Calculated properties

compound, symmetry, system, functional, remark, result, measured
Mn2Ni4CdSi, #166, -, optB88-vdW, -, density of states within about 0.2 eV of the Fermi level 0.634 states/eV per atom; spin polarisation near the Fermi level -17.57 %; largest spin moment on one atom 3.259 μB, -
AuZr2, #139, -, DFT (PBEsol), -, density of states within about 0.2 eV of the Fermi level 0.521 states/eV per atom; mean Fermi velocity 4.385 10⁵ m/s, -
Hf4AlGeC2, P-6m2, on the lattice of Ti4AlGeC2, DFT-LDA, -, density of states within about 0.2 eV of the Fermi level 0.348 states/eV per atom, -
tetragonal MoGe2, -, "(001) biaxial strain, ε = +0.5%", DFT-LDA, -, density of states within about 0.2 eV of the Fermi level 0.245 states/eV per atom; mean Fermi velocity 3.961 10⁵ m/s, -
TaVP2, #123, -, r2SCAN meta-GGA, not the ground state, density of states within about 0.2 eV of the Fermi level 0.519 states/eV per atom; mean Fermi velocity 4.753 10⁵ m/s; spin polarisation near the Fermi level 15.70 %; largest spin moment on one atom 2.137 μB, -
Pb2AsVO6, #38, in the Pb2SbVO6 lattice, DFT (PBEsol), doubtful, density of states within about 0.2 eV of the Fermi level 0.225 states/eV per atom, -
MnZn3, #221, -, DFT (PBE), not the ground state, density of states within about 0.2 eV of the Fermi level 0.582 states/eV per atom; mean Fermi velocity 5.071 10⁵ m/s; spin polarisation near the Fermi level -32.91 %; shear modulus (Hill average) 45.83 GPa; Young's modulus (Hill average) 117.5 GPa; elastic constant C11 123.3 GPa, -
Ga, #220, -, r2SCAN meta-GGA, -, density of states within about 0.2 eV of the Fermi level 0.371 states/eV per atom, -
InAl5, #10, -, PBE+D3, "doubtful: the k-mesh, or the interpolation on it, may be too coarse", density of states within about 0.2 eV of the Fermi level 0.355 states/eV per atom, -
Fe3CoNi3, #8, -, DFT (PBEsol), -, density of states within about 0.2 eV of the Fermi level 0.997 states/eV per atom; spin polarisation near the Fermi level -58.10 %; largest spin moment on one atom 2.527 μB, -
AuCd, Pm-3m, on the lattice of AuZn, rVV10, -, density of states within about 0.2 eV of the Fermi level 0.227 states/eV per atom; mean Fermi velocity 15.50 10⁵ m/s; shear modulus (Hill average) 29.61 GPa; Young's modulus (Hill average) 85.13 GPa; elastic constant C11 227.4 GPa; elastic constant C12 226.6 GPa, "unstrained AuCd (bcc, Pm-3m): C11 90.3 GPa (single crystal, ordered); unstrained AuCd (bcc, ordered, Pm-3m): C12 82.9 GPa (single crystal)"
BaReO3, #186, in the SrReO3 lattice, DFT (PBEsol), -, density of states within about 0.2 eV of the Fermi level 0.436 states/eV per atom, -
Ru3Ni2, P-3m1, -, LDA (VWN), -, density of states within about 0.2 eV of the Fermi level 1.277 states/eV per atom, -
Mo4RuCo, #166, pressure: 3 GPa, DFT-LDA, -, density of states within about 0.2 eV of the Fermi level 1.331 states/eV per atom, -
InS, #221, -, r2SCAN meta-GGA, -, density of states within about 0.2 eV of the Fermi level 0.235 states/eV per atom; mean Fermi velocity 11.24 10⁵ m/s; energy relative to the I4/mcm structure 342.9 meV/atom, -
LuOs3B2, #191, "(10-10) biaxial strain, ε = +0.8%", r²SCAN+SOC, -, density of states within about 0.2 eV of the Fermi level 0.518 states/eV per atom, -
MnFeB2, #11, "(001) biaxial strain, ε = +1%", DFT (PBEsol), -, "density of states within about 0.2 eV of the Fermi level 0.518 states/eV per atom; spin polarisation near the Fermi level -55.86 %; largest spin moment on one atom 1.662 μB; energy relative to the unstrained cell 2.428 meV/atom; mean in-plane stress, positive in tension 4.875 GPa", -
SiAs2CSe5, P3m1, -, DFT-LDA, doubtful, density of states within about 0.2 eV of the Fermi level 0.248 states/eV per atom, -
Cu6Ir3Pt, #187, -, r²SCAN+SOC, -, density of states within about 0.2 eV of the Fermi level 0.835 states/eV per atom, -
VW2CN2, #156, in the NbW2CN2 lattice, rSCAN, -, density of states within about 0.2 eV of the Fermi level 0.371 states/eV per atom, -
PdPtSbBi, P3m1, -, DFT (PBE), -, density of states within about 0.2 eV of the Fermi level 0.555 states/eV per atom; mean Fermi velocity 7.007 10⁵ m/s; shear modulus (Hill average) 23.28 GPa; Young's modulus (Hill average) 64.99 GPa; elastic constant C11 125.3 GPa; elastic constant C12 93.34 GPa, -
Ni, #229, -, PW91, -, density of states within about 0.2 eV of the Fermi level 1.637 states/eV per atom; mean Fermi velocity 2.760 10⁵ m/s; spin polarisation near the Fermi level -54.65 %; largest spin moment on one atom 0.533 μB, "Ni (Fm-3m): ordered moment 0.6 μB (for Ni, reduced to saturation at 0 K)"
BP, #194, -, DFT (PBEsol), -, density of states within about 0.2 eV of the Fermi level 0.262 states/eV per atom; mean Fermi velocity 10.46 10⁵ m/s; energy relative to the wurtzite structure 1104 meV/atom, -
Zr4InAlN2, P-6m2, +1% biaxial strain in the (0001) plane, DFT (PBEsol), -, "density of states within about 0.2 eV of the Fermi level 0.373 states/eV per atom; energy relative to the unstrained cell 2.414 meV/atom; mean in-plane stress, positive in tension 2.609 GPa", -